SnCl4 (P2/c) / PBE+D3(BJ) / ε(0): 7.7
orthorhombic stannous sulfide (SnS) (No. 62) / PBEsol (remark: doubtful) / ε(0): 45.4 [observed: static permittivity = 32 (orthorhombic, distorted NaCl)]
K2CuAs (Cmcm), at 4.5 GPa / PBE (remark: doubtful) / ε(0): 10.1
orthorhombic barium dichloride (BaCl₂) (No. 62) / PBEsol / ε(0): 10.4 [observed: static permittivity = 11.4 (293 K, anhydrous)]
tetragonal ScGa₂AlN₄ (No. 111), at p = 8 GPa / PBEsol / ε(0): 10.4
monoclinic Y₂HfGeO₇ (No. 8), +1.6% uniaxial deformation along [010], cell otherwise fixed / PBEsol / ε(0): 10.2
tetragonal Zn₂SSe (No. 115) / r²SCAN / ε(0): 9.0
CdZn3S4 (P3m1), +0.8% uniaxial strain along [0001] / PBE / ε(0): 9.6
w-boron nitride, -3% uniaxial deformation along [112̄0], cell otherwise fixed / PBEsol / ε(0): 6.7 [observed: unstrained BN (phase not stated): static permittivity = 7.1 (298 K, from infrared measurement)]
trigonal Mg₂Zn₂S₃Se (No. 156), +1.6% biaxial strain parallel to (0001) / PBEsol / ε(0): 8.4
hexagonal KSrCO₃F (No. 187) / PBEsol / ε(0): 13.2
cubic disodium telluride (Na₂Te) (No. 225), uniaxial strain ε = +2.4% along [111] / PW91 / ε(0): 8.0
rock-salt CaS (Fm-3m), +2.4% biaxial strain in the (111) plane, other dimensions held / PBE / ε(0): 13.7 [observed: unstrained CaS (Fm-3m): static permittivity = 9.3]
willemite-II trisilicon tetranitride (No. 220), -1% biaxial strain parallel to (111) / PBE / ε(0): 9.4 [observed: unstrained Si3N4 (amorphous): static permittivity = 7.5]
tetragonal ScInAl₂N₄ (No. 82), +2% biaxial strain parallel to (001) / PBE / ε(0): 11.4
rock-salt NaCl (Fm-3m) / PBE / ε(0): 6.5 [observed: static permittivity = 5.9 (rocksalt, at 1 kHz)]
monoclinic ScAl₇N₈ (No. 6) / PBE / ε(0): 9.5
CaMgGe (F-43m) / PBEsol (remark: doubtful) / ε(0): 17.3
hexagonal magnesium monosulfide (MgS) (No. 186), -2.25% biaxial strain parallel to (112̄0) / r2SCAN+D3(BJ)-ATM / ε(0): 6.2 [observed: unstrained MgS (rock salt, Fm-3m): static permittivity = 11]
trigonal InBN₂ (No. 156) / PBE (remark: doubtful) / ε(0): 42.8
cubic silver monobromide (AgBr) (No. 216), +0.5% biaxial strain parallel to (001) / PBE (remark: doubtful) / ε(0): 7.6 [observed: unstrained AgBr (rock salt, Fm-3m): static permittivity = 12.2]
cubic trigermanium tetranitride (Ge₃N₄) (No. 220) / PBEsol / ε(0): 12.3 [observed: Ge3N4 (amorphous): static permittivity = 8 (CVD film)]
tetragonal KLaTi₂O₆ (No. 123), -1.2% biaxial strain parallel to (001) / PBEsol / ε(0): 194.1
cubic perovskite caesium magnesium fluoride / PBEsol / ε(0): 7.4
tetragonal SrZnAsF (No. 129), at the lattice parameters of SrZnPF / PBEsol (remark: doubtful) / ε(0): 15.8
cubic lithium hydride (LiH) (No. 225), +1% biaxial strain parallel to (001) / PBEsol / ε(0): 14.7 [observed: unstrained LiH (Fm-3m): static permittivity = 13.2 (298 K, lithium-6 isotope)]
trigonal InAlN₂ (No. 156), at p = 20 GPa / PBEsol (remark: doubtful) / ε(0): 9.5
tetragonal CdMg₄O₅ (No. 119), -0.8% biaxial strain parallel to (001) / PBEsol / ε(0): 6.9
c-boron monophosphide, -1.5% biaxial strain parallel to (111) / PBEsol / ε(0): 9.5 [observed: unstrained BP (cubic, F-43m): static permittivity = 11 (298 K)]
ferroelectric LiTaO3 (R3c) / PBEsol / ε(0): 40.4 [observed: static permittivity = 43 (300 K, at 1 MHz)]
orthorhombic SrPbTi₂O₆ (No. 25), +0.8% biaxial strain parallel to (100) / PBEsol / ε(0): 180.4 [observed: unstrained SrPbTi2O6 (alloy, P4mm): static permittivity = 813 (298 K, dielectric measurement at 100 Hz)]
cubic Ba₂ZrTiO₆ (No. 225) / PBEsol / ε(0): 103.0